{"compound": "orthorhombic Sr3GeSe4", "space_group": "Pmn21", "system": "neutral Sr vacancy (site 2 of 2), 32-atom host supercell", "method": "LDA", "remark": "doubtful", "calculated widest band gap in the vicinity of the Fermi level [eV]": 0.755}
{"compound": "tetragonal Li2MnSnSe4", "space_group": "I-4", "system": "neutral Se interstitial, 32-atom supercell, referenced to the pure elements", "method": "PBEsol", "defect formation energy [eV]": 1.16}
{"compound": "cubic Nb6RuAu", "space_group": "Pm-3", "system": "Co-on-Ru substitution, on 1 of 4 sublattice sites", "method": "HISS", "electronic DOS in a window of about ±0.4 eV centered on the Fermi energy [states/eV per atom]": 0.638}
{"compound": "InGa3Al2P6", "space_group": "C2", "system": "(100) surface, 11.7 Å film", "method": "r²SCAN", "electron affinity [eV]": 4.24}
{"compound": "rhombohedral Zr3VTe8", "space_group": "R-3m", "system": "As-on-Te substitution (next to 1 V and 2 Zr), on 1 of 16 sublattice sites", "method": "PBEsol+DMFT", "largest persistent d-electron local moment in the paramagnet [Bohr magnetons]": 2.081, "largest instantaneous d-shell magnetic moment [Bohr magnetons]": 2.578}
{"compound": "SiSnBi", "space_group": "Cm", "method": "HSE06", "remark": "doubtful", "electronic DOS in a window of about ±0.4 eV centered on the Fermi energy [states/eV per atom]": 0.384}
{"compound": "monoclinic In2Ga2P3Sb", "space_group": "Pm", "system": "Se-on-Sb substitution, on 1 of 4 sublattice sites", "method": "r²SCAN", "calculated highest occupied to lowest unoccupied eigenvalue gap [eV]": 0.000}
{"compound": "MgYRh2SnSi", "space_group": "C2/m", "method": "PET-OMat-S (machine-learned potential)", "VRH shear modulus G [GPa]": 48.25, "Young's modulus (Voigt–Reuss–Hill average) [GPa]": 124.2, "highest zone-center phonon frequency of the computed cell [1/cm]": 356.3, "E_mix (ref. MgYRh2Sn2 and MgYRh2Si2, both P-3m1) [meV per atom]": -19.27, "polycrystalline Poisson's ratio ν (Hill average)": 0.287, "aggregate compressional wave velocity V_P [km/s]": 4.827}
{"compound": "orthorhombic Ti6RuCu5", "space_group": "Cmm2", "method": "r²SCAN", "electronic DOS in a window of about ±0.4 eV centered on the Fermi energy [states/eV per atom]": 0.745}
{"compound": "trigonal NbWSi3C5", "space_group": "P3m1", "system": "neutral Nb vacancy, 40-atom supercell, referenced to the pure elements", "method": "HSE06", "remark": "doubtful: it includes the strain energy of another functional's geometry", "defect formation energy [eV]": 3.93}
{"compound": "PtCuAl", "space_group": "F-43m", "system": "(110) surface, 8.2 Å film", "method": "vdW-DF3-opt1", "electronic DOS in a window of about ±0.2 eV centered on the Fermi energy [states/eV per atom]": 0.380}
{"compound": "tetragonal Y4HfRh5", "space_group": "P4/mmm", "system": "(110) facet, 4.7 Å thick", "method": "PBEsol", "vacuum work function [eV]": 3.45}
{"compound": "alpha-NiMoO4", "method": "LDA+U+SOC", "largest local magnetic moment (spin contribution) [Bohr magnetons]": 1.751, "largest single-atom μ_orb (magnitude) [Bohr magnetons]": 0.263, "experiment": "ordered moment 1.62 μB (for Ni, 1.5 K, neutron powder diffraction)"}
{"compound": "tetragonal Hf4Ru5Zn", "space_group": "P4/mmm", "method": "r²SCAN", "unit cell dimension a [angstrom]": 3.216, "lattice parameter c [angstrom]": 15.63}
{"compound": "Co7Ge2Si2", "space_group": "P-6m2", "system": "neutral Co-on-Si antisite, 33-atom cell", "method": "PBEsol+DMFT", "largest persistent d-electron local moment in the paramagnet [Bohr magnetons]": 1.190, "largest instantaneous d-shell magnetic moment [Bohr magnetons]": 1.736}
{"compound": "hexagonal Ru2B3", "space_group": "P63/mmc", "system": "S-on-B substitution (6-fold site), on 1 of 24 sublattice sites", "method": "PBEsol", "substitution energy [eV]": 2.25}
{"compound": "YZrN2", "space_group": "R-3m", "method": "PET-OMAD-S (machine-learned potential)", "bulk modulus B_0 [GPa]": 191}
{"compound": "Ca2Pd2Bi", "system": "(100)-oriented film, thickness ≈ 8 Å, indices referred to the ordered cell, Sr substituted for the outermost Ca", "method": "rev-vdW-DF2", "vacuum work function [eV]": 2.60}
{"compound": "tetragonal PbCd2HgSe4", "space_group": "I-42m", "method": "HSE06", "calculated band-gap energy [eV]": 1.75}
{"compound": "CdInSbS", "space_group": "R3m", "system": "(11-20) surface, 4.4 Å film", "method": "HSEsol", "ionization potential (IP) [eV]": 5.82}
{"compound": "monoclinic Co2Ag2Cu3", "space_group": "C2/m", "system": "(001) facet, 11.8 Å thick", "method": "r²SCAN", "electronic DOS in a window of about ±0.2 eV centered on the Fermi energy [states/eV per atom]": 0.432, "spin polarization near the Fermi level [%]": -30.97, "largest local magnetic moment (spin contribution) [Bohr magnetons]": 1.911}
{"compound": "triclinic Co2B2O5", "space_group": "P-1", "system": "Al-on-Co substitution (site 2 of 2), on 1 of 8 sublattice sites", "method": "PBEsol", "remark": "doubtful", "calculated widest band gap in the vicinity of the Fermi level [eV]": 0.430}
{"compound": "AgNCO", "space_group": "P21/m", "system": "As substituting for Ag, 1 in 8", "method": "DD-PBE0", "remark": "doubtful", "calculated widest band gap in the vicinity of the Fermi level [eV]": 2.544}
{"compound": "orthorhombic Ba2Pt3PdGa4", "space_group": "C222", "system": "Sn-on-Ga substitution (site 3 of 3), on 1 of 12 sublattice sites", "method": "PBEsol", "unit cell dimension a [angstrom]": 6.261, "b [angstrom]": 6.497, "lattice parameter c [angstrom]": 10.21, "mean distance between the dopant and its 5 nearest neighbours [angstrom]": 2.711, "relative change in mean atomic volume [%]": 1.519}
{"compound": "rhombohedral WMo7", "space_group": "R-3m", "method": "r2SCAN+SOC", "electronic DOS in a window of about ±0.4 eV centered on the Fermi energy [states/eV per atom]": 0.596}
{"compound": "Mg2La3Pt2AuIn", "space_group": "Amm2", "system": "neutral La interstitial, 36-atom cell", "method": "WC", "electronic DOS in a window of about ±0.4 eV centered on the Fermi energy [states/eV per atom]": 0.659}
{"compound": "chalcopyrite-type CuPN2", "system": "Fe-on-P substitution, on 1 of 8 sublattice sites", "method": "r²SCAN", "unit cell dimension a [angstrom]": 4.467, "lattice parameter c [angstrom]": 7.848, "mean distance between the dopant and its 4 nearest neighbours [angstrom]": 1.901, "relative change in mean atomic volume [%]": 2.313}
{"compound": "monoclinic Hf2Pt2Se3Te5", "space_group": "Cm", "method": "HSE06", "remark": "doubtful: it includes the strain energy of another functional's geometry", "enthalpy of formation [eV atom⁻¹]": -0.79}
{"compound": "rhombohedral ZrTa2Ir2Ga2", "space_group": "R-3m", "system": "(10-11) facet, 3.7 Å thick", "method": "r²SCAN", "average nearest-neighbor distance [angstrom]": 2.587, "geometric slab thickness excluding atomic radii [angstrom]": 2.720, "min. internuclear distance [angstrom]": 2.530}
{"compound": "Sc2CS", "space_group": "P63/mmc", "system": "(11-20) surface, 8.5 Å film", "method": "r²SCAN", "electron affinity [eV]": 3.70}
{"compound": "La4Ni3O8", "space_group": "I4/mmm", "system": "Cl substituting for Ni (site 2 of 2), 1 in 6", "method": "HISS", "total spin moment per cell [Bohr magnetons]": 3, "largest local magnetic moment (spin contribution) [Bohr magnetons]": 1.611}
{"compound": "orthorhombic Mg2ZnCdS3Se", "space_group": "Amm2", "method": "WC", "mean atomic volume [Å^3/atom]": 23.0}